At the HSEsol level, matlockite-type BaFCl (P4/nmm) shows a computed band gap of 6.67 eV.
When unstrained TaC (Fm-3m) is measured, the volume is 11.04 Å³/atom (diffraction). At the PBE level, rock-salt TaC (Fm-3m) (+1.6% biaxial strain in the (001) plane) shows a volume of 11.5 Å³/atom.
At the PBEsol level, CuIr (P4/mmm) (remark: doubtful) shows an elastic constant C11 of 403.7 GPa.
According to PET-OMat-S (machine-learned potential), CaSnN2 (R-3m) (remark: without LO-TO splitting) has a highest zone-center phonon of 768 cm-1.
In the lab, CaS (Fm-3m) shows a = 5.69 Å (powder, X-ray diffraction) and a density of 2.594 g/cm³ (NaCl type, powder, 299 K, X-ray diffraction). At the PBEsol level, rock-salt CaS (Fm-3m) shows a lattice constant a of 5.641 Å, a density of 2.670 g/cm³, a mean distance to the nearest neighbour of 2.820 Å, a shortest distance from Ca to its first shell of neighbours of 2.820 Å and a longest distance from Ca to its first shell of neighbours of 2.820 Å.
According to PET-OMAD-S (machine-learned potential), Zr2HfCN2 (I4/mmm) has a bulk modulus of 237 GPa.
According to PBEsol, Ga2BAs2Sb (I-4m2) (remark: without LO-TO splitting) has a highest zone-center phonon of 550 cm-1.
At the PBEsol level, GaAl2PAs2 (P3m1) shows a formation energy of -0.43 eV/atom.
At the PBEsol level, Zn2STe (P3m1) (at 1 GPa) (remark: doubtful: the gap is so narrow that the bands may be inverted) shows a hole mass (harmonic mean over directions) of 0.226 m_e.
According to SevenNet-0 (machine-learned potential), Ta2NbCN2 (P3m1) has a bulk modulus of 283 GPa.
In experiments on CeO2 (Fm-3m) at ambient pressure, the volume is 13.18 Å³/atom (298 K, diffraction). At the LDA level, cubic CeO2 (at 10 GPa) shows a volume of 12.3 Å³/atom.
According to PBEsol, CdZnS2 (P3m1) has a formation energy of -0.69 eV/atom.
At the revPBE level, Pt2Si (I4/mmm) (+3% biaxial strain in the (001) plane, other dimensions held) (remark: without LO-TO splitting) shows a highest zone-center phonon of 268 cm-1.
According to r2SCAN+rVV10, TiMoN2 (Imm2) (-2.4% biaxial strain in the (001) plane, other dimensions held) has an energy relative to the unstrained cell of 34.80 meV/atom and a mean in-plane stress, positive in tension of -24.62 GPa.
Experimentally, NaRhO2 (R-3m) has a band gap of 1.8 eV (298 K, UV-vis diffuse reflectance). At the PBEsol level, O3-NaRhO2 (R-3m) shows a computed band gap of 1.19 eV.
At the PBEsol level, WMoC (I41md) shows an elastic constant C33 of 516.5 GPa, an elastic constant C44 of 161.7 GPa, a Drude plasma energy (mean over directions) of 4.839 eV, a Drude plasma energy (in the basal plane) of 4.952 eV, a Drude plasma energy (along c) of 4.604 eV and a resistivity times mean free path, ρλ (mean over directions) of 11.37 10⁻¹⁶ Ω m².